Computed values

We ran DFT (r2SCAN) on W4V2C3N3 in #156 and found that its mean atomic volume is 9.9 A^3/atom.

We ran DFT (PBEsol) on Sr2ZrTiN4 in P4mm and found that its mean atomic volume is 15.4 A^3/atom.

We ran WC on Ni2PtTiSi4 in #6 (uniaxial strain ε = -1% along [001]) and found that its mean atomic volume is 13.7 A^3/atom.

When Sc4CuSeS2 in P2/m is calculated with MACE-MPA-0 (machine-learned potential), the mean atomic volume is 18.6 A^3/atom.

We ran DFT (PBEsol) on Sb4Ta2O11 in #2 ((001) biaxial strain, ε = +3%) and found that its mean atomic volume is 14.9 A^3/atom.

We ran DFT (r2SCAN) on TiErSi in #129 ((110) biaxial strain, ε = +2.4%) (remark: doubtful: the cell isn't fully relaxed) and found that its mean atomic volume is 21.2 A^3/atom.

We ran PET-MAD-S 1.6 (machine-learned potential) on ZnCu2SiTe4 in #40 and found that its mean atomic volume is 26.7 A^3/atom.

When ordered LiTaSe0.5Te1.5 in #156 (at a pressure of 1 GPa) is calculated with hybrid DFT (HSE06), the mean atomic volume is 20.8 A^3/atom.

When Sn2Ga4Ba3 in #12 is calculated with DFT (PBEsol), the mean atomic volume is 30.0 A^3/atom.

We ran MACE-MPA-0 (machine-learned potential) on CaPdSn in P21/c and found that its mean atomic volume is 24.2 A^3/atom.

When ZnPt3V2 in #123 is calculated with DFT (PBEsol), the mean atomic volume is 13.8 A^3/atom.

We ran DFT (r2SCAN) on Pt2Si3 in #194 (uniaxial strain ε = +0.5% along [11-20]) and found that its mean atomic volume is 15.9 A^3/atom.

We ran PET-OMat-S+D3(BJ) (machine-learned potential) on C12H8AuN5O3 in #5 and found that its mean atomic volume is 11.2 A^3/atom.

When Sc2Pd2Sn in P4/mbm is calculated with DFT (r2SCAN), the mean atomic volume is 19.1 A^3/atom.

When AlAuV4Ge2 in #187 is calculated with OFR2, the mean atomic volume is 14.4 A^3/atom.

We ran MACE-MPA-0 (machine-learned potential) on Mg4Zn3CdSe8 in C2 (+1.5% uniaxial strain along [001]) and found that its mean atomic volume is 26.3 A^3/atom.

When FeLiSe2 in #166 is calculated with DFT (r2SCAN), the mean atomic volume is 18.7 A^3/atom.

We ran rVV10 on TaMo2WSe8 in #156 and found that its mean atomic volume is 21.7 A^3/atom.

We ran SevenNet-l3i5 (machine-learned potential) on CrMoTa2N4 in #187 and found that its mean atomic volume is 10.5 A^3/atom.

When stannite Cu2ZnGeSe4 in I-42m (-1% biaxial strain in the (100) plane) is calculated with OFR2, the mean atomic volume is 21.3 A^3/atom. Experimentally, unstrained Cu2ZnGeSe4 (I-42m) has a volume of 21.73 Å³/atom (diffraction).

We ran r2SCAN+D3(BJ) on C4H6O4 in #14 and found that its mean atomic volume is 9.1 A^3/atom. When it is measured, the volume is 8.58 Å³/atom (120 K, diffraction).

We ran rev-vdW-DF2 on SnCdO2 in #31 (uniaxial strain ε = +1.5% along [010]) and found that its mean atomic volume is 15.9 A^3/atom.

When C12H4I4O2S4 in P-1 (at 2 GPa) is calculated with r2SCAN+rVV10, the mean atomic volume is 15.1 A^3/atom. As measured, C12H4I4O2S4 (P-1) at ambient pressure has a volume of 17.76 Å³/atom (300 K, diffraction).

We ran rSCAN on Cd3GeTe4 in Pm-3m and found that its mean atomic volume is 27.9 A^3/atom.